How well do first-principles methods describe hexagonal InGaO3 (P63/mmc)?

### Lattice constant c
| source | value | notes |
|---|---|---|
| PBE | 12.21 Å | calculated |
| HSE06 | 12.04 Å | calculated |
| PBEsol | 12.06 Å | calculated |
| revPBE | 12.3 Å | calculated |
| vdW-DF-cx | 12.1 Å | calculated |
| LDA | 11.95 Å | calculated |
| LAK | 12.13 Å | calculated |
| r2SCAN+D4 | 12.01 Å | calculated |
| r2SCAN0 | 11.96 Å | calculated |
| r2SCAN | 12.05 Å | calculated |
| PBE+D3 | 12.14 Å | calculated |
| B3LYP | 12.17 Å | calculated |
| HSEsol | 11.94 Å | calculated |
| PBE0 | 12.04 Å | calculated |
| experiment | 12.039 Å | diffraction |

### Volume
| source | value | notes |
|---|---|---|
| r2SCAN | 11.5 Å³/atom | calculated |
| RPBE | 12.29 Å³/atom | calculated |
| BLYP | 12.33 Å³/atom | calculated |
| r2SCANh | 11.39 Å³/atom | calculated |
| LDA | 11.27 Å³/atom | calculated |
| rev-vdW-DF2 | 11.78 Å³/atom | calculated |
| HSE06 | 11.48 Å³/atom | calculated |
| PBE | 12.12 Å³/atom | calculated |
| r2SCAN+D3(BJ) | 11.49 Å³/atom | calculated |
| optB88-vdW | 11.86 Å³/atom | calculated |
| optPBE-vdW | 12.06 Å³/atom | calculated |
| PBEsol | 11.57 Å³/atom | calculated |
| r2SCAN+D4 | 11.42 Å³/atom | calculated |
| PBE0 | 11.47 Å³/atom | calculated |
| experiment | 11.42 Å³/atom | diffraction |

### Lattice constant a
| source | value | notes |
|---|---|---|
| LDA | 3.3 Å | calculated |
| BEEF-vdW | 3.376 Å | calculated |
| r2SCAN+D3 | 3.313 Å | calculated |
| PBEsol | 3.329 Å | calculated |
| optB88-vdW | 3.354 Å | calculated |
| r2SCAN+D4 | 3.313 Å | calculated |
| r2SCAN | 3.324 Å | calculated |
| PBE0 | 3.316 Å | calculated |
| rVV10 | 3.381 Å | calculated |
| PBE | 3.365 Å | calculated |
| HSE06 | 3.32 Å | calculated |
| r2SCANh | 3.31 Å | calculated |
| vdW-DF2 | 3.421 Å | calculated |
| vdW-DF-cx | 3.333 Å | calculated |
| experiment | 3.31 Å | database record of J. Inorg. Nucl. Chem. 30 |